Computed values

When a (010) slab of monoclinic Au2 Pd1 Sn4 in C2/m (4.2 Å thick film) is calculated with PBEsol, the surface formation energy is 0.77 J m-2. We ran LDA on a (101) slab of tetragonal Al2 Mo1 Ru3 in P4/mmm (8.5 Å thick film) and found that its N(E) within ~0.2 eV of EF is 0.764 states/eV per atom. When a Sb-for-Sn substitution in monoclinic Ge11 Sn1 in Cm (substitution level 1/4) is calculated with HSE06 (remark: doubtful: it includes the strain energy of another functional's geometry), the energy of substitution is 0.69 eV. When KRb3Cl8F4 in I4/mmm is calculated with HSE12, the computed energy gap is 4.74 eV. When monoclinic Ca1 Co1 O8 S2 in C2/m is calculated with LDA (remark: doubtful), the computed largest Eg near the Fermi energy is 0.905 eV. When a (100) slab of monoclinic chromium diarsenide (CrAs₂) in C2/m (3.8 Å thick film) is calculated with PBEsol+DMFT, the largest persistent d-electron local moment in the paramagnet is 2.311 μB and the largest equal-time local magnetic moment of any d shell is 2.810 μB. When Ru substituting for Ti in Pb2TiNbO6 in P4/mmm (1 in 4) is calculated with HSE06, the energy of substitution is 4.42 eV. We ran r2SCAN+D3(BJ)-ATM on a Ta-for-Hf substitution in hexagonal Ga1 Hf1 Pt1 in P-62c (substitution level 1/12) and found that its energy of substitution is 1.43 eV. We ran r2SCAN on a Pd-for-Ni substitution (site 2 of 4) in triclinic Co5 Ni4 Rh1 in P1 (substitution level 1/12) and found that its unit-cell parameter a is 4.341 Å, its unit-cell edge length b is 5.022 Å, its cell parameter along the c axis is 5.638 Å, its mean dopant–neighbour distance over the 12 closest atoms is 2.559 Å and its atomic volume change ΔΩ/Ω0 is 1.538 %. We ran LDA on orthorhombic Ru1 Ta6 W5 in Immm and found that its N(E) within ~0.4 eV of EF is 0.547 states/eV per atom. We ran PBEsol on the (100) surface of Y5AsSb4 in I4/mmm (4.3 Å film) and found that its surface formation energy is 1.03 J m-2. When a (001) slab of orthorhombic calcium metagermanate perovskite (10.5 Å thick film) is calculated with HSE06, the computed energy gap is 3.22 eV. When a Pd-for-Ag substitution in tetragonal Ag1 Cr2 Se4 in I4₁/amd (substitution level 1/4) is calculated with PBEsol+DMFT, the largest persistent d-electron local moment in the paramagnet is 3.117 μB and the largest equal-time local magnetic moment of any d shell is 3.360 μB. We ran optB88-vdW on Cd substituting for Al (site 1 of 3) in PtCuAl6 in Pmmm (1 in 24) (remark: doubtful: it includes the strain energy of another functional's geometry) and found that its energy of substitution is 0.82 eV. We ran r2SCAN on a neutral Co-site vacancy in tetragonal Co2 Si2 Y1 in I4/mmm (pure-element reservoirs, 25-atom supercell) and found that its formation energy E_f is 1.68 eV. We ran HSE06 on monoclinic Fe2 N3 S1 in Pm (remark: doubtful: it relaxed to a cell whose proportions differ from the given one's by over 8%) and found that its ΔEf is 0.39 eV atom⁻¹. We ran WC on tetragonal As1 Pd4 in P-42₁c and found that its N(E) within ~0.2 eV of EF is 0.590 states/eV per atom. When a (100) slab of orthorhombic distrontium cerate (Sr₂CeO₄) in Pbam (15.2 Å thick film) is calculated with r2SCAN+D3(BJ), the ionization energy is 5.12 eV. We ran MS-B86bl on a neutral Pd-on-Zn antisite (next to 4 Pd and 4 Zn) in TiPdZn2 in F-43m (32-atom cell) and found that its N(E) within ~0.4 eV of EF is 0.537 states/eV per atom. We ran r2SCAN on monoclinic La1 Ru1 Si2 in P2₁/m and found that its unit-cell parameter a is 4.549 Å, its unit-cell edge length b is 4.109 Å and its cell parameter along the c axis is 8.386 Å. We ran PBEsol on a (110) slab of chalcopyrite copper gallium telluride in I-42d (6.4 Å thick film) and found that its average distance from each atom to its closest neighbor is 2.533 Å, its separation of the film's two opposite outermost atomic planes is 4.819 Å and its shortest interatomic contact is 2.498 Å. We ran r2SCAN+D4 on a Sb-for-As substitution in monoclinic As1 In6 N2 P3 in Cm (substitution level 1/4) and found that its energy of substitution is 0.57 eV. In experiments on Sr2FeTaO6 (alloy, Pnma), the band gap is 2.08 eV (nanostructure, diffuse reflectance). We ran r2SCANh on F substituting for O in Sr2FeTaO6 in Fm-3m (1 in 24) (remark: not the ground state; doubtful: the cell isn't fully relaxed) and found that its computed largest Eg near the Fermi energy is 1.933 eV, its computed E_gap (HOMO-LUMO) is 0.000 eV, its total spin magnetic moment of the cell is 19 μB and its max. atomic spin moment ms is 4.067 μB. When tetragonal Ag5 Br1 F4 in I4/m is calculated with HSEsol, the computed energy gap is 1.37 eV. When a (001) slab of marrite (AgPbAsS₃) (10.8 Å thick film) is calculated with HSE06, the conduction band minimum below the vacuum level is 3.50 eV. We ran PBEsol on trigonal Br6 Pb1 Rb1 Tl1 in P312 and found that its electron effective mass m* is 0.96 m_e. When monoclinic Ge5 Si1 in P2/m is calculated with HSE06, the computed largest Eg near the Fermi energy is 0.938 eV and the computed E_gap (HOMO-LUMO) is 0.938 eV. When neutral Mg on the Pt site (next to 4 Al and 8 Pt) in tetragonal Al1 Mg1 Pt6 in P4/mmm (simulation box of 32 atoms) is calculated with r2SCAN+rVV10, the N(E) within ~0.4 eV of EF is 0.606 states/eV per atom. We ran r2SCAN+SOC on a neutral Pd-on-Mg antisite in MgZrPdCu in F-43m (32-atom cell) and found that its N(E) within ~0.4 eV of EF is 0.653 states/eV per atom. We ran TM on a (010) slab of orthorhombic Be1 Br3 Cs1 in Cmc2₁ (14.2 Å thick film) (remark: doubtful: the cells may differ in a second way, such as a distortion that only some of them made, so their differences needn't come from the stated change) and found that its ionization energy is 6.42 eV. We ran r2SCAN on a neutral Zn-site vacancy (site 2 of 3) in rhombohedral zinc(II) oxide (ZnO) in R3m (supercell size: 24 atoms, chemical potential limit: O-rich) and found that its formation energy E_f is 2.77 eV. We ran r2SCAN on monoclinic In1 O2 Sn1 in C2/m and found that its bulk modulus is 121 GPa.